Task: estimate the r2SCAN meta-GGA result for rubidium thallium scandium selenide (RbTlSc₂Se₄) (space group No. 187) (same cell size and shape as RbTlSc₂S₄).
Answer: GH 36.45 GPa, Hill-averaged Young's modulus 94.10 GPa, second-order elastic constant C11 110.5 GPa, second-order elastic constant C12 51.48 GPa and second-order elastic constant C13 55.00 GPa

Q: What does r2SCAN meta-GGA give for strontium yttrium iron oxide (Sr₂YFeO₆) (space group No. 225)?
A: The GH is 71.15 GPa, the Hill-averaged Young's modulus is 185.1 GPa, the second-order elastic constant C11 is 299.2 GPa, the second-order elastic constant C12 is 82.72 GPa, the second-order elastic constant C44 is 53.39 GPa and the maximum local spin moment is 2.575 Bohr magnetons.

Task: estimate the MACE-MPA-0 (machine-learned potential) result for indium gallium arsenide (In₅Ga₂As₇) (space group No. 160).
Answer: GH 21.93 GPa, Hill-averaged Young's modulus 57.77 GPa, second-order elastic constant C11 87.64 GPa, second-order elastic constant C12 37.43 GPa, second-order elastic constant C13 31.24 GPa and second-order elastic constant C33 98.40 GPa

Q: What does MACE-MPA-0 (machine-learned potential) give for Y3AgCd2 (space group P-3m1)?
A: The GH is 27.56 GPa, the Hill-averaged Young's modulus is 71.10 GPa, the second-order elastic constant C11 is 100.2 GPa, the second-order elastic constant C12 is 39.23 GPa, the second-order elastic constant C13 is 29.84 GPa and the second-order elastic constant C33 is 110.0 GPa.

Q: What does rVV10 give for lithium rhenium iodide (Li₂ReI₆) (space group No. 162) (remark: not the ground state)?
A: The GH is 7.92 GPa, the Hill-averaged Young's modulus is 20.45 GPa, the second-order elastic constant C11 is 37.50 GPa, the second-order elastic constant C12 is 11.42 GPa, the second-order elastic constant C13 is 6.62 GPa and the second-order elastic constant C33 is 26.44 GPa.

Q: What does SevenNet-l3i5 (machine-learned potential) give for Zr₅In₂Sn intermetallic (space group No. 139)?
A: The GH is 28.05 GPa, the Hill-averaged Young's modulus is 76.71 GPa, the second-order elastic constant C11 is 122.3 GPa, the second-order elastic constant C12 is 86.03 GPa, the second-order elastic constant C13 is 83.03 GPa and the second-order elastic constant C33 is 120.8 GPa.

Q: What does SevenNet-0 (machine-learned potential) give for WIr2Co (space group Ama2)?
A: The GH is 83.37 GPa, the Hill-averaged Young's modulus is 228.3 GPa, the Poisson's ratio (Voigt–Reuss–Hill average) is 0.369, the vL (polycrystal) is 4.630 km/s, the vt (polycrystal) is 2.110 km/s and the θD^el is 294.5 K.

Q: What does EAM (force field) give for Ag8Cu (space group C2/m)?
A: The GH is 30.41 GPa, the Hill-averaged Young's modulus is 83.45 GPa, the Poisson's ratio (Voigt–Reuss–Hill average) is 0.372, the vL (polycrystal) is 3.803 km/s, the vt (polycrystal) is 1.715 km/s and the θD^el is 226.0 K.

Task: estimate the PET-OMat-S (machine-learned potential) result for Mg₄Ta₂Ni₃Pd₃ intermetallic (space group No. 123).
Answer: GH 43.81 GPa, Hill-averaged Young's modulus 116.1 GPa, second-order elastic constant C11 154.6 GPa, second-order elastic constant C12 69.61 GPa, second-order elastic constant C13 102.3 GPa and second-order elastic constant C33 138.9 GPa

Task: estimate the r2SCAN meta-GGA result for Ir₇Cd intermetallic (space group No. 225).
Answer: GH 177.3 GPa, Hill-averaged Young's modulus 449.8 GPa, second-order elastic constant C11 493.7 GPa, second-order elastic constant C12 239.2 GPa, second-order elastic constant C44 221.4 GPa and Poisson's ratio (Voigt–Reuss–Hill average) 0.269

Q: What does PET-OMat-S (machine-learned potential) give for potassium silver chloride (KAgCl₃) (space group No. 15) (remark: doubtful: it relaxed to a cell whose proportions differ from the given one's by over 8%)?
A: The GH is 4.76 GPa, the Hill-averaged Young's modulus is 12.51 GPa, the total-energy difference E − E_R-3c is 1.73 meV per atom, the Poisson's ratio (Voigt–Reuss–Hill average) is 0.316, the vL (polycrystal) is 2.554 km/s and the vt (polycrystal) is 1.325 km/s.

Q: What does DFT (PBEsol) give for Cs₂HfClBr₅ (space group No. 107)?
A: The GH is 6.18 GPa, the Hill-averaged Young's modulus is 15.62 GPa, the second-order elastic constant C11 is 20.11 GPa, the second-order elastic constant C12 is 5.06 GPa and the second-order elastic constant C13 is 7.96 GPa.

Q: What does MACE-MPA-0 (machine-learned potential) give for Ba₂SiO₂S₂ (space group No. 11)?
A: The GH is 18.62 GPa, the Hill-averaged Young's modulus is 47.72 GPa, the Poisson's ratio (Voigt–Reuss–Hill average) is 0.281, the vL (polycrystal) is 3.857 km/s, the vt (polycrystal) is 2.127 km/s and the θD^el is 248.2 K.

Task: estimate the SevenNet-l3i5+D3(BJ) (machine-learned potential) result for rubidium magnesium cadmium fluoride (Rb₂MgCdF₆) (space group No. 225).
Answer: GH 32.72 GPa, Hill-averaged Young's modulus 84.14 GPa, second-order elastic constant C11 120.3 GPa, second-order elastic constant C12 37.95 GPa, second-order elastic constant C44 28.04 GPa and Poisson's ratio (Voigt–Reuss–Hill average) 0.286

Q: What does EAM (force field) give for L12 Ni₃Al?
A: The GH is 43.52 GPa, the Hill-averaged Young's modulus is 115.8 GPa, the second-order elastic constant C11 is 146.2 GPa, the second-order elastic constant C12 is 98.27 GPa, the second-order elastic constant C44 is 64.84 GPa and the Poisson's ratio (Voigt–Reuss–Hill average) is 0.331.
As measured, Ni3Al (Pm-3m) has a shear modulus of 77.3 GPa (L1_2), a Young's modulus of 200 GPa, a C11 of 224.3 GPa (cubic L12, single crystal), a C12 of 149 GPa, a C44 of 125.8 GPa (cubic, single crystal) and a Poisson's ratio of 0.308 (γ', polycrystalline average).

Q: What does DFT (PBEsol) give for half-Heusler ScNiSb?
A: The GH is 73.87 GPa, the Hill-averaged Young's modulus is 182.8 GPa, the second-order elastic constant C11 is 219.8 GPa, the second-order elastic constant C12 is 64.00 GPa and the second-order elastic constant C44 is 71.29 GPa.

Q: What does GAM give for NaAg2TlSe2 (space group P-3m1)?
A: The GH is 7.85 GPa, the Hill-averaged Young's modulus is 21.25 GPa, the second-order elastic constant C11 is 55.00 GPa, the second-order elastic constant C12 is 35.28 GPa, the second-order elastic constant C13 is 12.18 GPa and the second-order elastic constant C33 is 23.24 GPa.

Task: estimate the DFT-LDA result for alpha-SnSe.
Answer: GH 22.86 GPa, Hill-averaged Young's modulus 57.78 GPa and Poisson's ratio (Voigt–Reuss–Hill average) 0.264
Measurements on it find a shear modulus of 9.7 GPa (ultrasonic pulse echo), a Young's modulus of 39 GPa (α) and a Poisson's ratio of 0.22 (α).

Q: What does DFT-LDA give for SnSSe (space group No. 186) (remark: doubtful: it relaxed to a cell whose proportions differ from the given one's by over 8%)?
A: The GH is 27.39 GPa, the Hill-averaged Young's modulus is 69.45 GPa, the second-order elastic constant C11 is 120.5 GPa, the second-order elastic constant C12 is 39.91 GPa, the second-order elastic constant C13 is 30.13 GPa and the second-order elastic constant C33 is 51.39 GPa.

Q: What does r2SCAN meta-GGA give for cesium silver platinum fluoride (CsAgPtF₆) (space group No. 149)?
A: The GH is 4.85 GPa, the Hill-averaged Young's modulus is 13.63 GPa, the second-order elastic constant C11 is 38.94 GPa, the second-order elastic constant C12 is 33.16 GPa and the second-order elastic constant C13 is 17.56 GPa.

Q: What does PET-MAD-S 1.6 (machine-learned potential) give for B₄NP₂As (space group No. 156)?
A: The GH is 95.32 GPa, the Hill-averaged Young's modulus is 242.9 GPa, the second-order elastic constant C11 is 299.0 GPa, the second-order elastic constant C12 is 162.2 GPa, the second-order elastic constant C13 is 49.41 GPa and the second-order elastic constant C33 is 501.9 GPa.

Task: estimate the PET-OMat-S (machine-learned potential) result for Zr₄Cu₃Ni₅Sn₄ intermetallic (space group No. 215).
Answer: GH 42.90 GPa, Hill-averaged Young's modulus 116.2 GPa, second-order elastic constant C11 165.1 GPa, second-order elastic constant C12 117.2 GPa, second-order elastic constant C44 63.35 GPa and Poisson's ratio (Voigt–Reuss–Hill average) 0.355

Task: estimate the PET-OMAD-S (machine-learned potential) result for TaZrInAl intermetallic (space group No. 99).
Answer: GH 53.15 GPa, Hill-averaged Young's modulus 139.6 GPa, second-order elastic constant C11 220.5 GPa, second-order elastic constant C12 54.51 GPa, second-order elastic constant C13 100.3 GPa and second-order elastic constant C33 168.9 GPa

Task: estimate the r2SCAN meta-GGA result for RbAgC2 (space group P42/mmc).
Answer: GH 12.04 GPa, Hill-averaged Young's modulus 31.29 GPa, second-order elastic constant C11 152.1 GPa, second-order elastic constant C12 4.85 GPa and second-order elastic constant C13 6.98 GPa